Simulation summary

antifluorite Li₂Se(111) (Fm3̄m, #225), 17.2 Å thin film / HSE06 / computed bandgap energy 4.03 eV
SrPbTiSnO₆ (F4̄3m, #216) / HSEsol / computed bandgap energy 4.43 eV
SnSiGe₂(110) (I4̄2d, #122), 4.2 Å layer with hydrogen surface passivation / r2SCAN / computed bandgap energy 2.18 eV
molybdite (MoO₃), sheet, number of layers: 1 / vdW-DF-cx / computed bandgap energy 1.54 eV; vs experiment: bulk MoO3 (orthorhombic alpha-MoO3, Pnma): band gap 3.2 eV
tetragonal WSi2 (I4/mmm), (001) surface, 11.7 Å film / r2SCAN / computed bandgap energy 0.00 eV; vs experiment: WSi2 (hexagonal, P6222): band gap 0.4 eV (film, resistivity vs temperature)
SiGeO₄ (Cmmm, #65) / revPBE / computed bandgap energy 2.68 eV
TiTaSi₂(112̄0) (P6̄m2, #187), 5.8 Å thin film / PBE / computed bandgap energy 0.00 eV
Mn₈Ru₄SiGe₃ (P4̄3m, #215) / PBEsol (remark: doubtful) / computed bandgap energy 0.00 eV
Bi₂O₂ClBr (P2₁/m, #11) / PBEsol+D3(BJ) / computed bandgap energy 2.15 eV
SiGe(112̄0) (P3m1, #156), 6.0 Å layer with hydrogen surface passivation / PBEsol0 / computed bandgap energy 2.78 eV; vs experiment: Si0.5Ge0.5 (alloy, amorphous): optical gap 1.45 eV (film, hydrogenated a-Si,Ge:H, about 50 at.% Ge, glow discharge, Tauc plot)
rutile GeO2 (P42/mnm), (001) surface, 5.8 Å film / PBE / computed bandgap energy 2.21 eV; vs experiment: bulk GeO2 (rutile, P42/mnm): band gap 4.68 eV
SnGeSSe (Pm, #6) / LDA / computed bandgap energy 0.75 eV